formula & symmetry & functional & remark & calculated band gap E$_{g}$ [eV] & lab value \\
\hline
Bi17CmSb6Se36 & Pm & HSE06 & - & 1.15 & - \\
ThAu$_{2}$TlAl & P4/nmm & r²SCAN & - & 0.00 & - \\
Os$_{2}$GaAl$_{3}$ & C2 & HSE06 & - & 0.99 & - \\
CeCo2P2 & P4/nmm & r²SCAN & - & 0.00 & - \\
Hg$_{2}$GeTe$_{4}$ & I-4 & HSE06 & - & 0.79 & band gap = 0.4 eV (polycrystal, Goldsmid-Sharp estimate from the measured Seebeck maximum) \\
Ca$_{3}$PbS$_{4}$ & I4$_{1}$32 & HSE06 & - & 3.35 & - \\
Ba$_{4}$CaGa$_{2}$Bi & I4/mcm & r²SCAN & - & 0.00 & - \\
Ba$_{2}$WO$_{5}$ & Pnma & HSE06 & - & 4.36 & band gap = 3.9 eV (powder, UV-vis diffuse reflectance) \\
YZr$_{4}$O$_{9}$ & P1 & HSE06 & - & 0.93 & - \\
SrMgMo$_{6}$S$_{8}$ & P1 & HSE06 & - & 2.07 & - \\
MgAl2S4 & P-3m1 & HSE06+D3 & - & 2.97 & MgAl2S4 (Pnma): optical gap = 4.33 eV (at 13 K, by optical absorption, on a single crystal) \\
spinel CdAl2S4 & Fd-3m & r2SCAN+rVV10 & - & 2.99 & CdAl2S4 (I-4): band gap = 3.82 eV (single crystal, 295 K, transmittance and reflectance) \\
In$_{4}$GeTe$_{4}$ & I-4 & HSE06 & - & 1.30 & - \\
Pr$_{2}$NiO$_{4}$ & Cmce & r2SCAN+U & 4f levels left out & 2.49 & - \\
EuGe$_{16}$Te$_{31}$ & P1 & HSE06 & - & 0.71 & - \\
AgBiF4 & P4/mmm & r2SCAN0 & - & 4.95 & - \\
BeIn$_{2}$SiO$_{6}$ & C2 & G0W0 with spin-orbit coupling & - & 4.63 & - \\
Cd$_{2}$ZnBeTe$_{4}$ & I-42m & HSE06+D3 & - & 2.30 & - \\
AuAl$_{7}$F$_{24}$ & I4/m & r2SCAN0 & - & 3.68 & - \\
Cs$_{8}$W$_{3}$TeO$_{16}$ & Pm & HSE06 & - & 5.24 & - \\
Ba$_{16}$AcSn$_{15}$O$_{47}$F & P1 & B3LYP & - & 2.82 & - \\
AlTa4S8 & R3m & HSE06 & - & 0.46 & - \\
Na3CuO2 & Ibam & DD-r2SCANH with spin-orbit coupling & - & 3.73 & - \\
Na$_{2}$SrTeI$_{2}$ & Pmmn & HSE06 & - & 3.34 & - \\